First-principles data

| Compound | Symmetry | System | Functional | Remark | Result | measured |
|---|---|---|---|---|---|---|
| Re₂NbSe₂Te₄ | P3m1, No. 156 | - | PBEsol+SOC | - | density of states within about 0.2 eV of the Fermi level 0.846 states/eV per atom; largest spin moment on one atom 0.032 μB | - |
| SnGe₅Te₆ | P2/m, No. 10 | - | DFT-PBEsol | - | volume 26.6 Å³/atom | - |
| LaMg₂Er | Fm-3m, No. 225 | - | DFT (LDA) | doubtful | density of states within about 0.2 eV of the Fermi level 3.793 states/eV per atom; mean Fermi velocity 0.912 10⁵ m/s; spin polarisation near the Fermi level -70.85 % | - |
| Pb₄Ni₃Pt₂ | P3m1, No. 156 | -2.25% biaxial strain in the (0001) plane | DFT-PBEsol | - | volume 18.2 Å³/atom | - |
| NiPt₂Si | Fmmm, No. 69 | - | DFT-PBEsol | - | formation energy -0.57 eV/atom | - |
| Ni4Cu3Zn | I4/mmm | -1.6% biaxial strain in the (100) plane | DFT-r2SCAN | - | volume 10.8 Å³/atom | - |
| Mn2Au3 | I4/mmm | - | DFT (LDA) | - | density of states within about 0.2 eV of the Fermi level 0.503 states/eV per atom; spin polarisation near the Fermi level -34.96 %; largest spin moment on one atom 3.570 μB | - |
| PbAlZn₄Y₄ | P4/m, No. 83 | -2.4% biaxial strain in the (100) plane, other dimensions held | DFT-r2SCAN | - | mean distance to the nearest neighbour 2.717 Å; shortest distance from Zn to its first shell of neighbours 2.456 Å; longest distance from Zn to its first shell of neighbours 3.121 Å | - |
| C₂₂H₁₈N₂O₂S₄ | P2₁/c, No. 14 | at 2 GPa | rVV10 | without LO-TO splitting | highest zone-center phonon frequency 3131 cm-1 | - |
| TiSn2PtS8 | Cm | at 2 GPa | r2SCAN+rVV10 | - | longest distance from Pt to its first shell of neighbours 2.392 Å; change in volume -5.321 % | - |
| SnSrO₃ | Imma, No. 74 | - | WC | - | volume 13.5 Å³/atom | SnSrO3 (Pnma): volume = 13.13 Å³/atom (diffraction) |
| GaBiAg₂S₄ | I-42m, No. 121 | - | DFT-PBEsol | - | mean electron effective mass 0.60 m_e | - |
| USb₂ | Pnma, No. 62 | - | DFT-PBEsol | - | longitudinal speed of sound in a polycrystal 3.579 km/s; transverse speed of sound in a polycrystal 1.950 km/s; elastic Debye temperature 218.6 K | - |
| Mn2Rh3Sb | P-3m1 | +3% biaxial strain in the (0001) plane, other dimensions held | DFT-r2SCAN | - | net magnetic moment 1.67 μB/atom | - |
| BiTi₂FeO₆ | I4mm, No. 107 | on the lattice of ScTi2BiO6 | DFT-r2SCAN | - | net magnetic moment 0.49 μB/atom | - |
| Ga4AlAs5 | I-4 | +1.5% biaxial strain in the (001) plane | DFT-r2SCAN | - | lattice constant a 9.099 Å; lattice constant c 5.594 Å; density 4.880 g/cm³; mean distance to the nearest neighbour 2.467 Å; shortest distance from Al to its first shell of neighbours 2.467 Å; longest distance from Al to its first shell of neighbours 2.467 Å | - |
| ordered SnS₁.₅Se₀.₅ | C2/m, No. 12 | - | rev-vdW-DF2 | doubtful | hole mass (harmonic mean over directions) 0.786 m_e | - |
| C₄H₁₀N₄O₂ | P-1, No. 2 | at 1 GPa | r2SCAN+rVV10 | doubtful: the cells may differ in a second way, such as a distortion that only some of them made, so their differences needn't come from the stated change | hole mass (harmonic mean over directions) 5.316 m_e | - |
| FeNbSb | P6₃mc, No. 186 | on the lattice of HfFeSb | AM05+SOC | - | theoretical band gap 0.15 eV | unstrained FeNbSb (F-43m): band gap = 0.41 eV (room-temperature FTIR reflectance) |
| Sc4RhAu2Ga | R-3m | at 4.5 GPa | PET-MAD-S 1.6 (machine-learned potential) | - | volume 17.8 Å³/atom | - |
| Ag2InGaS4 | I-42m | - | PET-MAD-S 1.6+D3(BJ) (machine-learned potential) | - | volume 22.6 Å³/atom | - |
| Y2Ni2Ga3 | C2/m | - | DFT-r2SCAN | - | density of states within about 0.2 eV of the Fermi level 0.684 states/eV per atom | - |
| Ni₅Ge | Cmme, No. 67 | no spin | DFT-r2SCAN | - | density of states within about 0.4 eV of the Fermi level 1.358 states/eV per atom; energy relative to the ferromagnetic start 11.82 meV per Ni atom | - |
| HgB₂C₈N₈ | P-3m1, No. 164 | at 1 GPa | HLE16 | - | theoretical band gap 5.50 eV | - |
| ScOI | C2/m | - | r2SCAN+D3(BJ) | - | mean electron effective mass 1.57 m_e | - |
| ordered K₀.₅Na₀.₅NbO₃ | Cm, No. 8 | - | MACE-MPA-0 (machine-learned potential) | doubtful | shear modulus (Hill average) 51.64 GPa; Young's modulus (Hill average) 127.7 GPa; Poisson's ratio (Hill average) 0.236; longitudinal speed of sound in a polycrystal 5.945 km/s; transverse speed of sound in a polycrystal 3.495 km/s; elastic Debye temperature 484.3 K | K0.5Na0.5NbO3 (alloy, Amm2): Young's modulus = 102 GPa (298 K, poled ceramic, constant field); K0.5Na0.5NbO3 (alloy, Amm2): shear modulus = 47.2 GPa (resonant ultrasound spectroscopy), Debye temperature = 513.1 K (from elastic constants, ultrasonic interferometry at 2.7-10.8 GPa) |
| InAl₂B₂BiSb₄ | Imm2, No. 44 | +0.75% shear strain between [001] and [100] | DFT-r2SCAN | - | density of states within about 0.2 eV of the Fermi level 0.066 states/eV per atom; energy relative to the unstrained cell 0.190 meV/atom; shear stress 0.319 GPa | - |
| ordered ZnPbAs₁.₅P₀.₅ | C2, No. 5 | - | PET-OMat-S (machine-learned potential) | - | bulk modulus 49 GPa | - |
| HfPt₂Ge₂ | I4/mmm, No. 139 | - | MN12-SX | - | theoretical band gap 0.00 eV | - |
| SnK₂H₅F | I4mm, No. 107 | - | DFT-r2SCAN | - | formation energy -0.57 eV/atom | - |
| Ta4Pt5Pd | P4/mmm | +1.5% uniaxial strain along [100] | EAM (force field) | - | volume 16.3 Å³/atom | - |
| NbWGe2Si2 | C2/m | -0.8% biaxial strain in the (001) plane | DFT-r2SCAN | - | density of states within about 0.2 eV of the Fermi level 0.249 states/eV per atom; energy relative to the unstrained cell 2.579 meV/atom; mean in-plane stress, positive in tension -3.265 GPa | - |